We ran r2SCAN on a VSiSb(100) slab in #129 (3.5 Å thick film) (remark: doubtful: the gap is so narrow that the bands may be crossed or inverted) and found that its calculated VBM–CBM gap is 0.04 eV. When Ta5Sn in #65 is calculated with r2SCAN, the enthalpy of formation is -0.04 eV atom⁻¹. We ran PBEsol on a neutral In vacancy in MgIr2In in P4/mmm (32-atom cell) and found that its mean density of states in a window of roughly ±0.4 eV centred on EF is 0.617 states/eV per atom. When Sr3YZn4 in P4/mmm is calculated with r²SCAN+SOC, the mean density of states in a window of roughly ±0.4 eV centred on EF is 0.646 states/eV per atom. When the (11-20) surface of SrRhF6 in R-3m (7.2 Å film) is calculated with HISS (remark: doubtful: this k-mesh is coarse for a metal), the IP is 10.41 eV. When SrSeO4 in #63 is calculated with HSE06, the calculated VBM–CBM gap is 6.08 eV. When a P atom occupying an O lattice site (P_O) (next to 1 Al) in Ca3Al2O6 in #139 (1 out of 30) is calculated with PBEsol+D3 (remark: doubtful: it includes the strain energy of another functional's geometry), the substitutional energy is 7.39 eV. When HfTi3Ge2 in Fmm2 is calculated with PET-OMAD-S (machine-learned potential), the C44 is 72.04 GPa, the ν (Hill average) is 0.302, the polycrystalline longitudinal sound velocity is 5.056 km s⁻¹, the vt (polycrystal) is 2.692 km s⁻¹ and the Debye temperature from elastic constants is 351.4 K. We ran PET-MAD-S 1.6 (machine-learned potential) on InAl2PSb2 in P3m1 and found that its shear modulus (VRH average) is 27.11 GPa, its aggregate Young's modulus Y (VRH) is 69.89 GPa, its C11 is 90.69 GPa, its C12 is 36.12 GPa, its C13 is 32.75 GPa and its C33 is 113.7 GPa. We ran r2SCAN on a BaAl2Sn2(100) slab in #139 (9.3 Å thick film) (remark: doubtful) and found that its mean density of states in a window of roughly ±0.2 eV centred on EF is 0.431 states/eV per atom. Experiment gives FeB (Pnma) an ordered moment of 1.1 μB (for Fe, 4 K, magnetisation). When FeB in #63 is calculated with r2SCAN, the mean density of states in a window of roughly ±0.4 eV centred on EF is 0.477 states/eV per atom, the spin polarization near EF is -48.67 % and the max. atomic spin moment ms is 2.050 μ_B. We ran PBEsol on the (010) surface of Mg2Si in Pnma (6.3 Å film) and found that its mean density of states in a window of roughly ±0.2 eV centred on EF is 0.452 states/eV per atom.